DFT results

Crystal; Symmetry; expt.; Theory; Remark; Result
monoclinic Cu3Ba2NaS5; C2/m, No. 12; -; rev-vdW-DF2; -; calculated least direct gap 0.78 eV
delta-TaN; Fm-3m, No. 225; TaN (P6/mmm): volume 11.28 Å³/atom (diffraction); r2SCAN; -; volume 11 Å³ per atom
orthorhombic NiSO4; Cmcm, No. 63; formation enthalpy -889.1 kJ/mol (298 K); HSE06; -; energy of formation -1.5 eV per atom
cubic Bi2Rb; Fd-3m, No. 227; a = 9.601 Å (C15 Cu2Mg type); r2SCAN+D3; -; lattice constant a 9.551 Å
scheelite-type MoSrO4; -; -; PBE+D3; the highest of several in any direction; LO phonon at Γ 893 cm⁻¹
η-Sn4Au; Ccce, No. 68; a = 6.547, b = 11.757, c = 6.496 Å (X-ray diffraction, on the paper's own axes); HSEsol; -; "lattice constant a 6.514 Å; lattice constant b 11.669 Å; lattice constant c 6.469 Å"
orthorhombic SiS2; Ibam; -; r2SCAN; -; calculated band gap 3.3 eV
Heusler Ru2MnSi; Fm-3m; -; r2SCAN+D3; -; spin moment of Mn 3.26 μB
C15 Laves phase V2Ta; -; -; BEEF-vdW; -; net moment 0.0 μB per atom
chalcopyrite SnCdP2; -; refractive index 3.1 (chalcopyrite, at 1600 nm); revPBE+D3; of the electrons alone, at long wavelengths; "refractive index 3.45; birefringence 0.0580"
orthorhombic NiLuSi3; Cmmm, No. 65; -; r2SCAN; -; volume 16 Å³ per atom
rocksalt NiO; -; -; MS2; in its own antiferromagnetic order; net moment 0.0 μB per atom